Simulation summary

1. Hf2RuNi [P4/mmm]: DFT-PBEsol bulk modulus 181 GPa
2. ScTlMo2O8 [P-3m1], P_{O} defect (1-fold site), x_P = 12.5%: DFT-PBEsol mean distance from the doped site to its nearest neighbour 2.312 Å, change in volume per atom 4.771 %
3. ZrMoN2 [P-6m2]: AM05 density of states within about 0.4 eV of the Fermi level 0.527 states/eV per atom
4. rock-salt indium nitride, Si_{N} defect, x_Si = 6.25%: DFT-PBE (remark: doubtful) density of states within about 0.4 eV of the Fermi level 0.193 states/eV per atom
5. NiZnS4(010) surface [P2_1/c], thickness t = 5.7 Å: DFT-r2SCAN theoretical band gap 0.00 eV
6. boron nitride (BN) [P-6m2], two-dimensional crystal, 2 layers thick: rev-vdW-DF2 hole mass (harmonic mean over directions) 1.316 m_e
7. B20 manganese monosilicide(001) surface, thickness t = 8.9 Å: DFT-PBEsol surface energy 2.48 J/m2
8. Ta2NbPC2 [Pm]: DFT-PBEsol density of states within about 0.4 eV of the Fermi level 0.545 states/eV per atom
9. VMo4(010) surface [Fmmm], thickness t = 8.9 Å: MACE-MPA-0 (machine-learned potential) surface energy 2.81 J/m2
10. fluorite-type LuH2 [Fm-3m]: PET-OMat-S (machine-learned potential) volume 10.5 Å³/atom; vs experimental value: volume 10.62 Å³/atom (diffraction)
11. AlB2-type manganese diboride [P6/mmm]: DFT-PBEsol density of states within about 0.4 eV of the Fermi level 0.250 states/eV per atom, largest spin moment on one atom 2.354 μB; vs experimental value: ordered moment 2.6 μB (for Mn, 77 K)
12. GaFeO3 [R32], Si_{Ga} defect, 1 out of 8: DFT-PBE (remark: not the ground state; doubtful) substitution energy -2.66 eV
13. Fe3Co4Ni5 [Pmm2], Au substituting for Co (site 1 of 4), 25% Au: DFT-PBEsol density of states within about 0.4 eV of the Fermi level 0.848 states/eV per atom, spin polarisation near the Fermi level -51.88 %, net spin moment of the cell 16 μB, largest spin moment on one atom 2.874 μB
14. ordered Mg0.5Zn0.5Sn0.25Ge0.75O3 [R3]: rigid-ion Morse (force field) volume 10.2 Å³/atom
15. spinel MnRh2O4, neutral V_{Mn} defect, pure-element reservoirs, 28-atom supercell: DFT-PBEsol defect formation energy 2.10 eV
16. antifluorite lithium sulfide(110) surface [Fm-3m], thickness t = 10.1 Å: DFT-r2SCAN ionization energy 5.67 eV
17. Hf2Mo2C3 [R3m], Fe_{Mo} defect (3-fold site), 1 out of 8: DFT-PBEsol density of states within about 0.4 eV of the Fermi level 0.420 states/eV per atom
18. cadmium telluride (CdTe), (110)-oriented surface, thickness t = 9.2 Å: DFT-PBEsol mean distance to the nearest neighbour 2.758 Å, distance between the film's outermost nuclei 7.358 Å, shortest distance between two atoms 2.752 Å
19. bismuth telluroiodide (BiTeI) [P3m1], two-dimensional crystal, 2 layers thick: PBEsol+D3(BJ) (remark: doubtful) ionization energy 5.76 eV
20. Sn2CGe [R3m]: DFT-PBEsol density of states within about 0.2 eV of the Fermi level 0.193 states/eV per atom, mean Fermi velocity 4.476 10⁵ m/s
21. α-quartz silica(0001) surface, thickness t = 5.5 Å: non-SCC DFTB (tight binding) surface energy 1.60 J/m2; vs experimental value: SiO2 (quartz, P3121): mean surface energy 0.78 J/m² (powder)
22. MoSSe, two-dimensional crystal: HSEsol (remark: doubtful) ionization energy 6.47 eV
23. In2PBr [Pmn21]: PET-OMat-S+D3(BJ) (machine-learned potential) bulk modulus 16 GPa
24. K2TaNbO6 [P4/mmm], neutral K vacancy, 30-atom cell: DFT-PBEsol theoretical widest gap near the Fermi level 1.624 eV, theoretical gap between filled and empty levels 0.000 eV; vs experimental value: undoped KTa0.5Nb0.5O3 (alloy): band gap 3.6 eV